Simulation summary

According to r2SCAN, In3GaP2As2 in Pm has a V/N of 25.6 A^3/atom.

According to PBE, Ge2Sb2Te5 in Cm has a V/N of 32.3 A^3/atom.

At the PET-MAD-S 1.6 (machine-learned potential) level, Rb$_2$FCl in Pma2, #28 shows a V/N of 31.4 A^3/atom.

According to PBE, rocksalt hafnium carbide has a V/N of 12.6 A^3/atom.

At the PET-OMat-S (machine-learned potential) level, Pt3Te2Se2S2 in P1 shows a V/N of 22.2 A^3/atom.

At the GFN1-xTB (tight binding) level, Al$_4$P$_2$AsSb in Pmm2, #25 shows a V/N of 22.2 A^3/atom.

According to AM05, AlGaIn2O6 in R3, #146 has a V/N of 11.1 A^3/atom.

According to PBEsol, NiPdGe$_2$ in P2$_1$/m, #11 has a V/N of 14.5 A^3/atom.

At the EAM (force field) level, FeTa$_3$ in Fm$\bar{3}$m, #225 shows a V/N of 15.8 A^3/atom.

According to LDA, CdI2-type FeBr2 in P-3m1 has a V/N of 22.2 A^3/atom. In experiments on it, the volume is 25.63 Å³/atom (293 K, diffraction).

At the MACE-MPA-0 (machine-learned potential) level, ZrHf$_3$C$_2$Si$_2$ in Pm, #6 shows a V/N of 14.3 A^3/atom.

According to PET-OMAD-S (machine-learned potential), AgPt in P4/mmm has a V/N of 15.7 A^3/atom.